First-principles data

Calculations on CaPt6B2 [P6/mmm] (under 4.5 GPa pressure) with rMS-RPBEl yield a density of states N(E) averaged over approximately EF ± 0.2 eV of 0.292 states/eV per atom. With PBEsol, we obtain for Pt7Cu [Fm-3m] (under 2.5 GPa pressure) a density of states N(E) averaged over approximately EF ± 0.2 eV of 1.160 states/eV per atom. With MACE-MPA-0+D3(BJ) (machine-learned potential), we obtain for H6SeSBr2 [R3m] (+0.5% biaxial strain parallel to (0001)) a mean atomic volume of 17.1 Å³/atom. With r2SCAN, we obtain for RuAl2 [Cmcm] an isotropic aggregate VS of 4.024 km/s and a Debye characteristic temperature from elastic data of 556.1 K. Experimentally, RuAl2 (orthorhombic TiSi2 type, Fddd) has a Debye temperature of 520 K (ceramic, from elastic constants, ultrasonic pulse echo). With HSE06, we obtain for Ag7In [Fmmm] a B0 of 87 GPa. With MACE-MPA-0 (machine-learned potential), we obtain for PbGeSi4N8 [Pm] (remark: without LO-TO splitting) a maximum zone-center phonon frequency (no LO-TO splitting) of 911 cm⁻¹. With LDA, we obtain for Mn3Fe2Pt [P3m1] (remark: not the ground state; doubtful: it includes the strain energy of another functional's geometry) a formation energy per atom of 0.63 eV/atom. Calculations on CoPt2Ni8 [C2/m] with HSE06 yield a calculated band gap of 0.00 eV. Calculations on Cs2KGaF6 [Fm-3m] (+3% uniaxial strain along [001]) with HSE06 yield a mean atomic volume of 18.9 Å³/atom. Calculations on Al4Zr2C5 [R-3m] (+1.5% uniaxial strain along [1-100]) with r2SCAN yield a density of states N(E) averaged over approximately EF ± 0.4 eV of 0.151 states/eV per atom, an energy relative to the unstrained structure of 2.841 meV/atom and a uniaxial stress (+ tensile, − compressive) of 5.095 GPa. Calculations on K3NaAu2Sb2 [Pm] with PBEsol yield a B0 of 21 GPa. With PBEsol, we obtain for Ni2PdAuSn2 [P4/nmm] (remark: without LO-TO splitting) a maximum zone-center phonon frequency (no LO-TO splitting) of 227 cm⁻¹.